Simulation summary

Q: What does PBE give for hexagonal diamond Si (P63/mmc) (+2.4% uniaxial strain along [11-20])?
A: The atomic volume is 21 Å³ per atom.
As measured, unstrained Si (Fd-3m) has a volume of 20.02 Å³/atom (300 K, diffraction).